First-principles data

Zr3Ba4O10 (space group No. 139), barium antisite on the zirconium site, site 4e at 0 0 0.14, in the growth that favours it most
functional: r²SCAN with HSE06 band edges
remark: further charges may be stable
charge-state 0 formation energy (E_F at the VB maximum): 3.79 eV
charge-state -2 formation energy (E_F at the VB maximum): 7.42 eV

Pt8Rh2Mg (space group No. 12)
functional: r²SCAN
V_zz(Rh): -0.41 ×10²¹ V/m²
η of the EFG at Rh: 0.48

In2IrY (space group No. 63)
functional: r²SCAN
V_zz(Ir): -6.45 ×10²¹ V/m²
η of the EFG at Ir: 0.73
size of the Ir NMR quadrupolar coupling C_Q: 127 MHz
highest Ir NQR frequency: 69.0 MHz

Y2PtSi3 (space group Fmmm)
functional: r²SCAN
V_zz(Pt): 17.4 ×10²¹ V/m²
η of the EFG at Pt: 0.01

AuBi2As (space group R-3m)
functional: r²SCAN+rVV10
V_zz(Au): -5.15 ×10²¹ V/m²
η of the EFG at Au: 0.00
size of the Au NMR quadrupolar coupling C_Q: 68.1 MHz
highest Au NQR frequency: 34.1 MHz

PtSeS on PbFI
functional: r²SCAN+rVV10 with HSE06 band edges
remark: this method failed a lab check: barrier for holes
valence-band edge of PbFI above that of PtSeS: -0.214 eV

PtNi7Co4 (space group No. 2)
functional: r²SCAN with spin–orbit coupling
Pt orbital magnetic moment (spin quantization axis along [−0.25 1 0.29]): 0.104 μ_B
Pt orbital magnetic moment (spin quantization axis along [1 0.61 −0.87]): 0.102 μ_B

In2CrTi3C2 (space group No. 156)
functional: r²SCAN with spin–orbit coupling
MAE density: 0.080 MJ/m³
magnetic anisotropy energy (MAE): 0.059 meV per magnetic atom

Yb/Cd2SeTe (001) interface
functional: r²SCAN with HSE06 band edges
remark: this method failed a lab check: a barrier's change between two contacts on one III–V crystal; this method failed a lab check: a barrier's change between two nitrides or other such compounds on Si or Ge
barrier height Φ_Bn: -0.45 eV

IrCuCa3O6 (space group No. 15)
functional: r²SCAN
size of the Ir NMR quadrupolar coupling C_Q: 535 MHz
highest Ir NQR frequency: 278 MHz

orthorhombic perovskite GaLaO3, on the r2SCAN structure
functional: HLE17
theoretical smallest direct gap: 3.58 eV
measured: band gap = 4.4 eV

NiSr6Ba8 (space group No. 148)
functional: r²SCAN
V_zz(Sr): -0.73 ×10²¹ V/m²
η of the EFG at Sr: 0.64
size of the Sr NMR quadrupolar coupling C_Q: 5.35 MHz
highest Sr NQR frequency: 0.861 MHz
V_zz(Ni): -0.62 ×10²¹ V/m²
η of the EFG at Ni: 0.00

BaSeO4 (space group No. 88), at 300 K
functional: r²SCAN
percent 4-phonon contribution to τ⁻¹ of heat-carrying phonons: 13
wave-like tunneling share of κ_L in percent: 16

Zr4InN (space group P2/m)
functional: r²SCAN
real part of the relative permittivity at 633 nm: -0.58

α-quartz SiO2, nitrogen atom occupying an oxygen lattice site next to a fluorine atom occupying an oxygen lattice site
functional: HSE
remark: F_O–N_O(0) is lower with its parts further apart; F_O–N_O(-1) is lower with its parts further apart
metastable acceptor ionization energy (-/0): 7.20 eV
metastable (-/0) CTL below the CBM: 0.61 eV

Bi2CaSe4 (space group No. 166), hole carriers
functional: HSE06 with spin–orbit coupling
maximum PF/τ at 600 K: 6.8 ×10¹⁰ W/(m K² s)
maximum PF/τ at 900 K: 13 ×10¹⁰ W/(m K² s)